| Compound | Symmetry | Case | Method | Remark | Result | lab value |
|---|---|---|---|---|---|---|
| Sn₂Ir | Fm3̄m | +0.8% biaxial strain in the (001) plane | DFT (r2SCAN) | - | DOS near EF (about ±0.2 eV) 0.409 states/eV per atom; mean magnitude of the group velocity on the Fermi surface 7.951 10⁵ m/s; strain energy 1.275 meV/atom; ⟨σ∥⟩ (tension positive) 1.299 GPa | - |
| LaClAt₂ | R3m | +2% biaxial strain in the (0001) plane | N12-SX | - | calculated bandgap energy 2.78 eV | - |
| Cd4Te2SSe | Cm | - | evGW0@r2SCAN | - | calculated bandgap energy 1.44 eV | - |
| SnMgSSe | - | sheet, +1.5% biaxial strain in its plane | DFT-PBEsol | - | electron effective mass m* 0.22 m0 | - |
| fcc xenon | - | - | sX-LDA | - | electron effective mass m* 0.40 m0 | - |
| MgPbSrH₆ | P3m1 | +1.2% shear strain between [0001] and [1-100] | DFT-PBEsol | - | strong-absorption edge at α = 10 × 10⁴ cm⁻¹ 2.602 eV; 589 nm reflectivity 31.82 %; n at 589 nm 3.585; k at 589 nm 0.106; n at 193 nm 1.476; k at 193 nm 1.778 | - |
| Ga₄Ca₂Ba | Immm | - | DFT (LDA) | doubtful: it includes the strain energy of another functional's geometry | formation energy -0.45 eV atom⁻¹ | - |
| LaCaSeS | P4mm | - | DFT (r2SCAN) | - | formation energy -2.32 eV atom⁻¹ | - |
| nickel orthosilicate | Fd3̄m | -1% uniaxial strain along [111] | rigid-ion Morse (force field) | - | strain energy 0.885 meV/atom; stress along the uniaxial loading direction (positive for tension) -2.985 GPa | - |
| GaB₄AsSb₄ | Cm | - | PET-OMAD-S (machine-learned potential) | - | volume per atom 18.6 Å³ per atom | - |
| Nb₄Se₃S₅ | Cm | Cm order with 50% unlike pairs | rev-vdW-DF2 | - | DOS near EF (about ±0.4 eV) 0.545 states/eV per atom | - |
| MnFe6Pt | Pmm2 | on the lattice of MnFe6Ni | DFT (r2SCAN) | - | DOS near EF (about ±0.2 eV) 0.575 states/eV per atom; DOS spin polarization near EF -45.64 %; maximum local spin moment 3.333 Bohr magnetons | - |
| Ti₂SSe₃ | Pmm2 | - | TM | doubtful: it includes the strain energy of another functional's geometry | formation energy -1.09 eV atom⁻¹ | - |
| B2 NiMn | Pm-3m | -2% uniaxial strain along [001] | DFT-PBEsol | - | density 7.991 g/cm³; mean nearest-neighbour (NN) spacing 2.485 Å; minimum first-shell coordination distance d_min of Mn 2.485 Å; distance from Mn to its farthest first-shell neighbor 2.485 Å; mean lateral strain ε_lat 0.987 % | - |
| Ag₂Si₃ | P3̄m1 | - | hybrid DFT (HSE06) | - | DOS near EF (about ±0.2 eV) 0.224 states/eV per atom | - |
| Ag₂GeSSe₂ | Cmc2₁ | -2.4% biaxial strain in the (001) plane | hybrid DFT (HSE06) | - | calculated bandgap energy 1.04 eV | - |
| SnCu₈ | I4/mmm | - | TM | - | volume per atom 12.3 Å³ per atom | - |
| Ni₄ZrHf₂Si₄ | Immm | +2% uniaxial strain along [001], other dimensions held | hybrid DFT (HSE06) | - | DOS near EF (about ±0.4 eV) 0.252 states/eV per atom; strain energy 6.325 meV/atom; stress along the uniaxial loading direction (positive for tension) 6.835 GPa | - |
| Tl₂ZnTa | P4/mmm | - | MACE-MPA-0 (machine-learned potential) | - | GH 22.30 GPa; Hill Young's modulus EH 62.27 GPa; c11 118.6 GPa; c12 75.94 GPa; c13 103.0 GPa; c33 135.0 GPa | - |
| LiGeBiS₃ | P3m1 | - | SCAN0 | - | calculated bandgap energy 2.37 eV | - |
| LaMnNP | P4/nmm | -1.5% biaxial strain in the (001) plane | DFT-PBEsol | - | strain energy 6.383 meV/atom; ⟨σ∥⟩ (tension positive) -5.125 GPa | - |
| Li9Mg2ZnO3 | P-3m1 | - | MACE-MPA-0 (machine-learned potential) | without LO-TO splitting | highest-frequency Γ mode without LO–TO splitting 487 cm^-1 | - |
| PbGe₁₄Si | P3m1 | at 1 GPa | optB88-vdW | - | DOS near EF (about ±0.4 eV) 0.117 states/eV per atom | - |
| NiPdScLi | F4̄3m | - | r2SCAN-L | - | DOS near EF (about ±0.2 eV) 0.518 states/eV per atom; mean magnitude of the group velocity on the Fermi surface 4.747 10⁵ m/s | - |
| hexagonal tungsten carbide | - | +3% uniaxial strain along [11-20] | HSE12s | - | volume per atom 10.4 Å³ per atom | unstrained WC (P-6m2): volume 10.38 Å³/atom (diffraction) |
| Ti3MoPd2 | P-3m1 | at 16 GPa | BEEF-vdW | - | DOS near EF (about ±0.4 eV) 0.983 states/eV per atom | - |
| AlCu₂Ag₂ | Imm2 | -3% uniaxial strain along [100], other dimensions held | DFT (r2SCAN) | doubtful | strain energy 8.041 meV/atom | - |
| VGaO3 | P63/mmc | - | DFT (r2SCAN) | - | net spin moment 0.40 Bohr magnetons per atom | - |
| Sn₇In₂ | P3̄1m | +1% biaxial strain in the (0001) plane | DFT (r2SCAN) | - | volume per atom 27.6 Å³ per atom | - |
| AlFe₂Hf | Fm3̄m | +2% uniaxial strain along [110] | rVV10 | - | net spin moment 0.23 Bohr magnetons per atom | - |
| Mo₂Ba₂CO₅ | P4/mmm | - | MS-PBEl | - | volume per atom 13.6 Å³ per atom | - |
| Sn₃GeO₈ | Pmmm | +1% biaxial strain in the (010) plane | DFT-PBEsol | - | electron effective mass m* 0.16 m0 | - |